Calculated properties

## NaIn2LaP2 [P-3m1], on the lattice of NaLi2LaP2
BLYP results
density of states within about 0.2 eV of the Fermi energy: 0.393 states/eV per atom

## thiocyanogen [P212121]
MN12-SX results
calculated VBM–CBM gap: 3.81 eV

## ZnTiGa2 [P4/mmm]
PBEsol results
elastic constant C13: 67.86 GPa
elastic constant C33: 223.9 GPa
elastic constant C44: 71.29 GPa
Poisson's ratio (Hill): 0.237
polycrystalline longitudinal sound velocity: 5.506 km s⁻¹
aggregate shear-wave velocity VS: 3.234 km s⁻¹

## C14H12N2O4 [P-1], at 1.5 GPa
r²SCAN+D3(BJ) results
remark: doubtful: two programs disagree under rVV10
lattice parameter along the a axis: 3.680 angstrom
largest H–ligand distance in the first coordination shell: 1.083 angstrom
observed: C14H12N2O4 (P-1): a = 3.875, b = 8.906, c = 10.016 Å (on the paper's own axes)